First-principles data

Within GGA-PBE, Pd5In3 (Pbam) (-0.5% biaxial strain in the (010) plane) is found to have a longest Pd–neighbour distance in the first coordination sphere of 3.433 Å and a relative change in the (010) interplanar spacing of 0.493 %. Within PET-OMat-S (machine-learned potential), In2PAs (Cm) is found to have a V/N of 28.0 A^3/atom. hcp Rh (P63/mmc) (+1% uniaxial strain along [0001]) was studied in r²SCAN, where its density of electronic states g(E) within roughly 0.2 eV on either side of the Fermi level equals 1.641 states/eV per atom, its E_strained − E_unstrained equals 1.411 meV/atom and its σ (uniaxial, tension positive) equals 2.957 GPa. Within PET-OMAD-S (machine-learned potential), zinc-blende CdTe (F-43m) is found to have a V/N of 34.3 A^3/atom. In the lab, CdTe (F-43m) shows a volume of 34.01 Å³/atom (diffraction). Sn2SO3 (R-3m) was studied in MACE-MPA-0 (machine-learned potential), where its lowest optical-branch frequency at the BZ center (negative for an imaginary mode) equals 50.09 1/cm. Within PBE0@PBE, K2NbSbO6 (Fm-3m) is found to have a theoretical direct band gap of 4.623 eV. Within Stillinger-Weber (force field), Cd2SeTe (R3m) (+2% biaxial strain in the (0001) plane) is found to have a V/N of 31.5 A^3/atom. Within GGA-PBEsol, YAlO3 (R-3c) (+1% biaxial strain in (0001), no Poisson relaxation) is found to have a lowest optical-branch frequency at the BZ center (negative for an imaginary mode) of 31.94 1/cm, an orientationally averaged electronic relative permittivity ε_r,∞ of 4.282, a directionally averaged long-wavelength refractive index of 2.069 and an extraordinary minus ordinary refractive index of -0.052. In the lab, unstrained YAlO3 (Pnma) shows a refractive index of 1.97 (mean index) and a size of the birefringence of 0.017 (single crystal, at 589 nm). In the lab, unstrained YAlO3 (orthorhombic distorted perovskite (Pbnm), Pnma) shows an electronic permittivity of 3.7 (single crystal, along c, 300 K, spectroscopic ellipsometry).